Calculated properties

## In4Bi2Se9 [P-1]
HSE06+D3(BJ) results
calculated VBM–CBM gap: 1.06 eV

## Sc2In2As3F3 [C2, no. 5], constrained to the Sc2In2P3F3 lattice
LAK results
calculated VBM–CBM gap: 0.49 eV

## ordered CuS0.5Te0.5 [R3m, no. 160], at 3 gigapascals
DFT (PBEsol) results
calculated VBM–CBM gap: 0.00 eV

## Al4N3P [Cm]
hybrid DFT (HSE06) results
calculated VBM–CBM gap: 1.24 eV

## CoIn3 [P42/mnm, no. 136]
DFT (LDA) results
calculated VBM–CBM gap: 0.00 eV

## Mn2Fe3Co2Pt [C2/m], +1.2% uniaxial strain along [001]
DFT (PBEsol) results
calculated VBM–CBM gap: 0.00 eV

## ordered In0.5Al0.5P0.5As0.5 [Pmm2, no. 25], +3% strain along the [001] axis, no transverse cell relaxation
HSE06@PBE results
calculated VBM–CBM gap: 1.56 eV

## ordered TaPtS3Te0.5Se0.5 [Cm, no. 8]
r²SCAN+D3(BJ) results
calculated VBM–CBM gap: 0.00 eV

## Cu2MnHfS4 [I-42m, no. 121], biaxial ε∥ = -1%, (010) plane
DFT (r2SCAN) results
calculated VBM–CBM gap: 1.57 eV

## Sn4HgSeTe4 [I4mm, no. 107]
hybrid DFT (HSE06) results
calculated VBM–CBM gap: 0.00 eV

## AlIn3Br12 [C2]
HSE06+D3 results
calculated VBM–CBM gap: 3.92 eV

## Zn2GeO4 [R-3], -3% uniaxial strain along [0001]
DFT (PBEsol) results
calculated VBM–CBM gap: 2.05 eV
experiment: unstrained Zn2GeO4 (R-3): band gap = 4.4 eV (powder, diffuse reflectance)

## Y2ScAlO6 [R-3, no. 148], under uniaxial strain of +1.6% in the [0001] direction
PBE0 results
calculated VBM–CBM gap: 7.09 eV

## C2H12N12O4 [C2/c, no. 15], at 3 gigapascals
HSE06+D3 results
calculated VBM–CBM gap: 3.26 eV

## La4CoAg2 [C2/m, no. 12], at 8 gigapascals
hybrid DFT (HSE06) results
calculated VBM–CBM gap: 0.00 eV

## SrYZn2Ga2 [P-3m1, no. 164]
hybrid DFT (HSE06) results
calculated VBM–CBM gap: 0.00 eV

## Na4Y2ScInS8 [C2/m, no. 12], biaxial ε∥ = +1%, (100) plane
hybrid DFT (HSE06) results
calculated VBM–CBM gap: 2.19 eV

## Sc4RhCo2Cd [R-3m]
hybrid DFT (HSE06) results
calculated VBM–CBM gap: 0.00 eV

## CaBiO3 [R-3, no. 148]
DFT (r2SCAN) results
calculated VBM–CBM gap: 1.10 eV

## Zr2FeSi2 [C2/m, no. 12], under uniaxial strain of -1.5% in the [001] direction
DFT (PBEsol) results
calculated VBM–CBM gap: 0.00 eV

## NbSeS [P-3m1, no. 164], P-3m1 site ordering, fraction of unlike pairs = 12%
DFT (LDA) results
calculated VBM–CBM gap: 0.00 eV

## Sr3Zn4Si2 [C2/m], at 3 GPa
DFT (r2SCAN) results
calculated VBM–CBM gap: 0.00 eV

## ordered Cd0.5Hg0.5Te [P4/mmm, no. 123]
hybrid DFT (HSE06) results
calculated VBM–CBM gap: 0.00 eV

## FeS6F2 [P-1, no. 2], ↑↓↑↓ spin stacking of (010) planes
hybrid DFT (HSE06) results
calculated VBM–CBM gap: 2.59 eV